In experiments on KVO3 (Pbcm), the size of the birefringence is 0.142 and the refractive index is 1.901 (at 589 nm, greatest principal value). With r2SCAN, of the electrons alone, at long wavelengths, we obtain for tetragonal potassium metavanadate (space group P4mm, no. 99) a linear birefringence of 0.988 and an optical index n of 2.512. Calculations on dolomite-type B2MgO6Sn with r2SCAN yield an electronic dielectric constant of 3.17. With LDA, we obtain for hexagonal Ag2Hg3Y3 (space group P-62m, no. 189) a formation enthalpy of -0.48 eV atom⁻¹. With an optimally tuned hybrid with spin-orbit coupling, we obtain for cubic Cl6GaIn2Sc (space group Fm-3m, no. 225) a calculated band gap of 3.71 eV. With HSE06, we obtain for tetragonal Cu2S4TiTl2 (space group P42/mcm, no. 132) a calculated band gap of 1.81 eV. Calculations on trigonal GaGeSe (space group P-3m1, no. 164) with HSE06 yield a calculated band gap of 0.99 eV. Calculations on Li2ZnGe3 (space group Pmn21) with r2SCAN yield a formation enthalpy of -0.23 eV atom⁻¹. With r2SCAN, we obtain for orthorhombic Nb8S (space group Amm2, no. 38) a degree of current spin polarization (negative when minority-spin dominated) of 0.0 %, a lowest intraband plasma frequency over all polarization directions of 2.28 eV, a max. eigenvalue of the ω_p tensor of 5.83 eV, a resistivity–mean free path product of 8.7 10⁻¹⁶ Ω m², a ρ₀λ in the most favourable transport direction of 6.0 10⁻¹⁶ Ω m² and a worst-axis ρλ product of 34.1 10⁻¹⁶ Ω m². Calculations on monoclinic molybdenum trioxide (space group Pc, no. 7) with r2SCAN+rVV10 yield a net magnetization of 0.00 μB per atom. Calculations on tetragonal Br2Cl5Cs3Pb2 (space group I4/mmm, no. 139) with HSE06 yield a calculated min. direct gap of 3.06 eV. Calculations on AgSrO2 (space group Cmcm) with r2SCAN+rVV10 yield a mass density of 6.05 g/cm^3, an E_hull (compound itself excluded from the hull) of 77 meV/atom, a cohesive energy (E_coh) of 4.34 eV atom⁻¹ and a total DOS at the Fermi energy of 0.15 per eV per atom. With r2SCAN+D4, we obtain for cubic germanium telluride a net magnetization of 0.00 μB per atom. With HSE06, we obtain for Hf2TiGeO8 (space group I-4) a calculated band gap of 5.00 eV. With r2SCAN+rVV10, we obtain for Lu2HfSe4 (space group Cmmm) a net magnetization of 0.00 μB per atom. With PBEsol, we obtain for cubic MgPbPd2 (space group Fm-3m, no. 225) (wavelength: 633, thickness: 10) a lowest plasma energy ħω_p over all polarisations of 6.30 eV, an ω_p,mid/ω_p,max (principal values) of 1, an optical reflectance for 633 nm light of 33 %, a −Re(ε)/Im(ε) at a wavelength of 633 nm of 0.00, a perceptual lightness L* of 67 and an a* of -2. With r2SCAN, we obtain for rhombohedral F6HfZn (space group R-3, no. 148) a cell volume per atom of 14.5 A^3/atom. Calculations on monoclinic BaF4OTi (space group C2, no. 5) with r2SCAN yield a net magnetization of 0.00 μB per atom. Calculations on rhombohedral Bi(HCO2)3 (space group R3m, no. 160) with HSE06 yield a calculated band gap of 5.01 eV. Calculations on C15 HfZn2 with PBEsol yield a net magnetization of 0.20 μB per atom. Measurements on TlInSe2 (I4/mcm) find a volume of 27.90 Å³/atom (diffraction). With r2SCAN+rVV10, we obtain for TlSe-type thallium indium diselenide a cell volume per atom of 27.9 A^3/atom. Calculations on orthorhombic CsNa2PS4 (space group Pmn21, no. 31) with r2SCAN+rVV10 yield a formation enthalpy of -1.08 eV atom⁻¹. Calculations on Ba2FeIO6 (space group Cm) with r2SCAN yield a cell volume per atom of 14.6 A^3/atom. Calculations on tetragonal Bi2CdSr (space group I4/mmm, no. 139) with PBEsol, Reuss's bound at 300 K yield a B_R (300 K, PBEsol) of 30 GPa. Calculations on LiZr3O5N (space group P3m1) with HSE06 (remark: without LO-TO splitting) yield a top zone-centre optical mode of 643 1/cm. With DD-r2SCANH with spin-orbit coupling, we obtain for monoclinic sodium tellurite (space group P21/c, no. 14) an energy by which the lowest direct gap exceeds the band gap with the DD-r2SCANH functional of 0.05 eV. With r2SCAN, we obtain for NaZnWN3 (space group Cmme) a mass density of 5.48 g/cm^3, an E_hull (compound itself excluded from the hull) of 125 meV/atom and a cohesive energy (E_coh) of 4.54 eV atom⁻¹. Calculations on tetragonal hafnium oxydifluoride (space group P4/mmm, no. 123) with HSE06 yield a calculated band gap of 5.60 eV. Calculations on orthorhombic CdPd2Ra2 (space group Immm, no. 71) with r2SCAN yield a net magnetization of 0.00 μB per atom. With r2SCAN, we obtain for NbBO4 (space group I41/amd) an electronic dielectric constant of 5.47, a lowest optical phonon frequency ω_opt(Γ) of 150 1/cm and a highest Γ-point phonon frequency including LO–TO splitting of 1143 1/cm. With r2SCAN, of the electrons alone, at long wavelengths, we obtain for rhombohedral CdO6Pb2Te (space group R-3, no. 148) an optical index n of 2.290 and a linear birefringence of 0.003. With r2SCAN+rVV10, we obtain for rhombohedral O3Sb2Sr3Te3 (space group R3m, no. 160) a formation enthalpy of -1.82 eV atom⁻¹. With r2SCAN+rVV10, we obtain for tetragonal ordered In0.5Al0.5Se (space group I4/mcm, no. 140) a net magnetization of 0.00 μB per atom.